First-principles data

Calculations on Rb₂KYF₆ (P2₁/c) with r²SCAN+U ΔSCF, scaled to measurement yield an estimated energy of Ce³⁺'s lowest 4f-5d absorption of 3.96 eV.

Calculations on Ba₂MgF₆ (I4/mmm) with r²SCAN+U ΔSCF, scaled to measurement yield an estimated energy of Ce³⁺'s lowest 4f-5d absorption of 4.09 eV.

Calculations on Ca(OH)₂ (P2₁/c) with r²SCAN+U ΔSCF, scaled to measurement yield an estimated energy of Ce³⁺'s lowest 4f-5d absorption of 3.60 eV.

With PBEsol ΔSCF, scaled to measurement, we obtain for Ca₆HfO₈ (Fm3̄m) an estimated energy of Ce³⁺'s lowest 4f-5d absorption of 2.60 eV.

With r²SCAN+U ΔSCF, scaled to measurement, we obtain for Gd₂B₄O₉ (P1̄) an estimated energy of Ce³⁺'s lowest 4f-5d absorption of 4.06 eV.

With PBEsol ΔSCF, scaled to measurement, we obtain for Ba₂SiO₄ (Pnma) an estimated energy of Ce³⁺'s lowest 4f-5d absorption of 2.71 eV.

With r²SCAN+U ΔSCF, scaled to measurement, we obtain for BaSi(PO₄)₂ (C2/m) an estimated energy of Ce³⁺'s lowest 4f-5d absorption of 4.07 eV.

With r²SCAN+U ΔSCF, scaled to measurement, we obtain for Ba(SCN)Cl (P21/m) an estimated energy of Ce³⁺'s lowest 4f-5d absorption of 3.86 eV.

Calculations on SrSiF₆ (R3̄) with r²SCAN+U ΔSCF, scaled to measurement yield an estimated energy of Ce³⁺'s lowest 4f-5d absorption of 4.65 eV.

Calculations on orthorhombic GdAlO₃ with r²SCAN+U ΔSCF, scaled to measurement yield an estimated energy of Ce³⁺'s lowest 4f-5d absorption of 3.99 eV.

Calculations on BaMgP2O7 (P21/c) with PBEsol ΔSCF, scaled to measurement yield an estimated energy of Ce³⁺'s lowest 4f-5d absorption of 4.51 eV.

Calculations on CaGa₂B₂O₇ (Cmcm) with r²SCAN+U ΔSCF, scaled to measurement yield an estimated energy of Ce³⁺'s lowest 4f-5d absorption of 4.07 eV.